| Compound | Symmetry | Case | experimental value | Method | Remark | Result |
|---|---|---|---|---|---|---|
| rock-salt tin selenide | - | - | a = 6.02 Å (halite, 298 K); SnSe (Pnma): density = 6.18 g/cm³ (theoretical (fully dense) density) | PBE | - | mass per unit volume 5.925 g/cm^3; mean nearest-neighbour distance 3.026 Å; lattice parameter along the a axis 6.052 Å; mean distance d<sub>avg</sub> of the 6 nearest atoms from the Sn site 3.026 Å |
| Ba<sub>2</sub>BiTaO<sub>6</sub> | No. 12 | - | - | PBEsol | - | formation energy -2.63 eV per atom |
| InAu<sub>2</sub>N | No. 123 | - | - | PBEsol | - | V/N 22.3 Å3/atom |
| SiO2 | C2221 | +1% uniaxial strain along [001] | unstrained SiO2 (P42/mnm): optical gap = 8.75 eV (single crystal, 290 K, optical absorption threshold) | HSE06@PBE | - | calculated smallest direct gap 7.500 eV |
| hexagonal Gd2O3 | P-3m1 | -1.5% uniaxial strain along [1-100] | unstrained Gd2O3 (phase not stated): density = 7.41 g/cm³ (theoretical density) | PBEsol | - | lattice parameter along the a axis 3.670 Å; length of lattice vector c 5.856 Å; mass per unit volume 8.705 g/cm^3; mean nearest-neighbour distance 2.282 Å; d<sub>min</sub>(Gd–first shell) 2.223 Å; longest Gd–neighbour distance in the first coordination sphere 2.608 Å |
| AgCu<sub>5</sub>Sn<sub>2</sub> | No. 6 | under biaxial strain of +1% in the (001) plane, other dimensions fixed | - | SevenNet-0 (machine-learned potential) | - | elastic strain energy 2.151 meV/atom; average in-plane stress (σ<sub>xx</sub> + σ<sub>yy</sub>)/2 (tensile > 0) 2.189 GPa |
| La<sub>2</sub>Cu<sub>2</sub>In | No. 127 | - | - | r2SCAN | - | density of states N(E) averaged over approximately E<sub>F</sub> ± 0.2 eV 0.646 states/eV per atom |
| Cr<sub>3</sub>Nb<sub>3</sub>Si<sub>2</sub> | No. 155 | - | - | MACE-MPA-0 (machine-learned potential) | - | bulk modulus K 209 GPa |
| InGaAlAs<sub>3</sub> | No. 44 | -0.5% strain applied along the [010] axis | - | PET-OMat-S (machine-learned potential) | - | elastic strain energy 0.187 meV/atom; σ<sub>uniaxial</sub> (tensile > 0) -0.452 GPa |
| wurtzite cadmium selenide | No. 186 | biaxial ε<sub>∥</sub> = +0.75%, (0001) plane | unstrained CdSe (P63mc): volume = 28.05 Å³/atom (diffraction) | SevenNet-0+D3(BJ) (machine-learned potential) | - | V/N 29.0 Å3/atom |
| PtPd<sub>4</sub>RuSi<sub>3</sub> | No. 6 | - | - | SevenNet-0 (machine-learned potential) | - | bulk modulus K 162 GPa |
| Al<sub>2</sub>MnNi | No. 123 | - | - | PBE | - | lattice parameter along the a axis 2.801 Å; length of lattice vector c 6.419 Å; mass per unit volume 5.525 g/cm^3; mean nearest-neighbour distance 2.526 Å; d<sub>min</sub>(Mn–first shell) 2.598 Å; longest Mn–neighbour distance in the first coordination sphere 2.801 Å |
| RbH<sub>8</sub>InN<sub>4</sub> | No. 85 | biaxial ε<sub>∥</sub> = +0.75%, (001) plane | - | PBEsol | - | V/N 11.3 Å3/atom |
| TiSe<sub>2</sub> (titanium diselenide) | - | freestanding sheet | - | GFN1-xTB (tight binding) | - | average in-plane Young's modulus Y<sub>2D</sub> 34.70 N/m |
| Mn<sub>3</sub>Fe<sub>3</sub>Ni<sub>4</sub> | No. 123 | +3.6% strain applied along the [110] axis | - | MEAM (force field) | - | V/N 11.8 Å3/atom |
| Hf<sub>2</sub>WVO<sub>8</sub> | No. 65 | biaxial ε<sub>∥</sub> = +2%, (100) plane | - | BLYP | - | density of states N(E) averaged over approximately E<sub>F</sub> ± 0.4 eV 0.489 states/eV per atom; electron spin polarization in an energy window around E<sub>F</sub> 47.94 %; largest on-site spin moment 2.266 μB |
| PtNi<sub>3</sub>Ge<sub>4</sub> | No. 6 | biaxial ε<sub>∥</sub> = +3%, (001) plane | - | PET-OMat-S (machine-learned potential) | - | elastic strain energy 13.26 meV/atom; average in-plane stress (σ<sub>xx</sub> + σ<sub>yy</sub>)/2 (tensile > 0) 4.706 GPa |
| ZrMoN<sub>2</sub> | No. 187 | -1% strain applied along the [1-100] axis | - | SCAN | - | density of states N(E) averaged over approximately E<sub>F</sub> ± 0.2 eV 0.411 states/eV per atom; average v<sub>F</sub> 2.624 10⁵ m/s |
| ordered Zr<sub>0.25</sub>Ti<sub>0.75</sub>N | No. 65 | - | - | PET-OMat-S (machine-learned potential) | - | V/N 10.3 Å3/atom |
| perovskite-type rubidium niobate | No. 38 | +2.4% strain applied along the [001] axis | - | LDA | - | calculated E<sub>g</sub> 2.33 eV |
| double perovskite Ba<sub>2</sub>MnMoO<sub>6</sub> | - | - | volume = 13.62 Å³/atom (diffraction) | MACE-MPA-0 (machine-learned potential) | - | V/N 14.5 Å3/atom |
| ordered Ge<sub>0.375</sub>Si<sub>0.625</sub> | No. 25 | biaxial ε<sub>∥</sub> = +1.5%, (001) plane | - | Tersoff (force field) | without LO-TO splitting | maximum zone-center phonon frequency (no LO-TO splitting) 498 1/cm |
| BiGaO<sub>2</sub>Te | No. 107 | - | - | SevenNet-l3i5 (machine-learned potential) | without LO-TO splitting | maximum zone-center phonon frequency (no LO-TO splitting) 473 1/cm |
| Y<sub>2</sub>ScAlO<sub>6</sub> | No. 148 | - | - | WC | - | calculated E<sub>g</sub> 4.38 eV |